Ti3Ru2NiGa2Al in Amm2; PBEsol; average volume per atom: 14.3 Å³ per atom
GeZrSSe3 in P1; rev-vdW-DF2; average volume per atom: 24.4 Å³ per atom
PbAg2Br4 in C2/m; PET-MAD-S 1.6 (machine-learned potential); average volume per atom: 31.7 Å³ per atom
Cr6WMoTi4 in I4/mmm; PBEsol; average volume per atom: 13.4 Å³ per atom
HgZnTe2 in I-42d; LDA; average volume per atom: 29.7 Å³ per atom
Rh4Mn4Zr3HfGe4 in P-43m; r2SCAN; average volume per atom: 14.6 Å³ per atom
InAgS2O8 in C2/m; PBEsol; average volume per atom: 13.7 Å³ per atom
TiSc4As5 in I4/m; PBEsol; average volume per atom: 19.1 Å³ per atom
Ni2Co2CeLa3N2 in Fmmm; r2SCAN (remark: doubtful); average volume per atom: 18.8 Å³ per atom
MgSrO2 in P3121; LAK; average volume per atom: 15.5 Å³ per atom
CoErSi2 in Cmcm; rVV10+U; average volume per atom: 16.1 Å³ per atom
chalcopyrite silver thioaluminate; MACE-MPA-0 (machine-learned potential); average volume per atom: 21.8 Å³ per atom [observed: volume = 20.80 Å³/atom (diffraction)]